Q: What does r²SCAN with the gap of HSE06, with independent particles give for ordered Ga0.5Al1.5Se3 in P6, #168 (gap: HSE06, wavelength: 193, period: 100, width: 30, height: 150)?
A: The Re(ñ) of the film at 193 nm is 2.05 and the film extinction coefficient at 193 nm is 1.20.

Q: What does DD-r²SCANH give for BeB2O4 in I-42d, #122?
A: The calculated VBM–CBM gap is 11.69 eV.

Q: What does r²SCAN+DMFT at 600 K with no U on the anions, paramagnetic, from the conductivity under 0.5 eV give for Ba2Ni3N2 in Cmce, #64 (double counting: following, bands: r2scan, kelvin: 600, wavelength: 5000)?
A: The DMFT plasma frequency from the optical conductivity below 0.5 eV is 2.51 eV.

Task: estimate the r²SCAN+U result for majindeite (Mg2Mo3O8).
Answer: four-phonon scattering fraction for heat-carrying modes at room temperature from the Boltzmann transport equation with r2SCAN+U 2.0 %

Task: estimate the r2SCAN result for spinel LiTi2O4.
Answer: smallest principal plasma frequency ħω_p 2.20 eV, second-highest principal plasma energy divided by the highest 1, solar-weighted absorptance of a planar surface 76 %, light transmittance τv of a layer of thickness 200 nm under daylight illumination 78 %, localised surface plasmon Q factor (−ε1/ε2) for 555 nm light 0.00 and optical reflectivity at a wavelength of 555 nm 6 %

Q: What does r2SCAN give for BaLa2MnS5 in I4/mcm, #140?
A: The mean atomic volume is 24.7 Å^3/atom.
Experimentally, it has a volume of 24.40 Å³/atom (diffraction).

Q: What does r2SCAN give for ThS in P63/mmc?
A: The modulus of elasticity in shear is 62 GPa and the Young's modulus is 156 GPa.

Q: What does HSE06 give for α-SnSe in Pnma?
A: The net magnetization is 0.00 μ_B/atom.